{"formula": "monoclinic TiPb3O5", "sg": "P21, no. 4", "xc": "r2SCAN+rVV10", "net magnetic moment [μB per atom]": 0.00}
{"formula": "monoclinic VAcO4", "sg": "P21/c, no. 14", "xc": "r2SCAN+rVV10", "density [g/cm³]": 6.43, "energy above competing phases [meV/atom]": -284, "cohesive energy [eV/atom]": 6.72}
{"formula": "cubic Cr4SiSe8", "sg": "F-43m, no. 216", "xc": "r2SCAN+U", "largest atomic moment [μB]": 3.03, "magnetisation [T]": 0.00, "lead of parallel spins over the best other order [meV per magnetic atom]": -7}
{"formula": "corundum-type Nb2Mg4O9", "xc": "r2SCAN", "lattice thermal conductivity in its best direction at 300 K by the Boltzmann equation in r2SCAN [W/(m K)]": 7.96, "rise in the lattice thermal conductivity in r2SCAN at 300 K with one isotope of each element [%]": 1.02}
{"formula": "tetragonal Bi2Fe", "sg": "I4/mcm, no. 140", "xc": "r2SCAN", "density [g/cm³]": 11.04, "energy above competing phases [meV/atom]": 361, "cohesive energy [eV/atom]": 2.71, "states at Fermi level [per eV per atom]": 0.66}
{"formula": "two-layer pseudowollastonite (CaSiO3)", "sg": "C2/c, no. 15", "xc": "r2SCAN", "bulk modulus [GPa]": 89, "experiment": "bulk modulus = 81 GPa (single crystal, single-crystal XRD in diamond anvil cell to 10 GPa)"}
{"formula": "NaCl-type HoN", "xc": "r2SCAN", "volume [Å³ per atom]": 14.3, "experiment": "volume = 14.47 Å³/atom (diffraction)"}
{"formula": "rhombohedral Sn5Te6", "sg": "R-3m, no. 166", "xc": "r2SCAN, from the elastic constants", "longitudinal sound speed of a polycrystal [km/s]": 2.61, "shear sound speed of a polycrystal [km/s]": 1.29, "Debye temperature from the elastic constants [K]": 131}
{"formula": "orthorhombic Al2MgSiN4", "sg": "Pmn21, no. 31", "xc": "HSE06", "calculated least direct gap [eV]": 5.81, "density [g/cm³]": 3.22, "energy above competing phases [meV/atom]": 4}
{"formula": "tetragonal In2CuLiTe4", "sg": "I-4, no. 82", "xc": "r2SCAN", "density [g/cm³]": 5.31, "energy above competing phases [meV/atom]": 6, "cohesive energy [eV/atom]": 2.99}
{"formula": "triclinic Mo5Cu4O17", "sg": "P-1, no. 2", "xc": "r2SCAN+U", "lattice thermal conductivity in its best direction at 300 K by the Boltzmann equation in r2SCAN+U [W/(m K)]": 1.33, "free path beyond which half of the heat is carried at 300 K by the Boltzmann equation in r2SCAN+U [nm]": 22.7, "share of the heat-carrying phonons' scattering that is by four-phonon collisions at 300 K by the Boltzmann equation in r2SCAN+U [%]": 15.2}
{"formula": "tetragonal Ti2Si", "sg": "I4/mcm, no. 140", "xc": "linear response in r2SCAN", "electron-phonon coupling λ": 0.23}
{"formula": "rhombohedral InCdPS", "sg": "R3m, no. 160", "case": "temperature: 300", "xc": "Boltzmann equation in PBEsol", "mean lattice thermal conductivity at 300 K by the Boltzmann equation in PBEsol [W/(m K)]": 17.90, "lattice thermal conductivity in its worst direction at 300 K by the Boltzmann equation in PBEsol [W/(m K)]": 17.21, "ratio of the best direction's lattice thermal conductivity to the worst's at 300 K by the Boltzmann equation in PBEsol": 1.06, "mean width of the phonons, as a share of their frequency, at 300 K by the Boltzmann equation in PBEsol [%]": 0.64, "share of the lattice thermal conductivity that is tunnelling between modes at 300 K by the Boltzmann equation in PBEsol [%]": 0.32}
{"formula": "monoclinic BeCs2O2(001) slab", "sg": "P21/c, no. 14", "xc": "r2SCAN", "surface energy [J/m²]": 0.19}
{"formula": "monoclinic ErNa2KI6", "sg": "C2, no. 5", "xc": "HSE06", "remark": "4f levels left out", "calculated least direct gap [eV]": 4.50, "calculated band gap with spin-orbit coupling [eV]": 4.06}
{"formula": "4H-Ag(20-23) slab", "xc": "r2SCAN", "work function [eV]": 4.28, "experiment": "Ag (phase not stated): work function = 4.64 eV (one particular crystal face)"}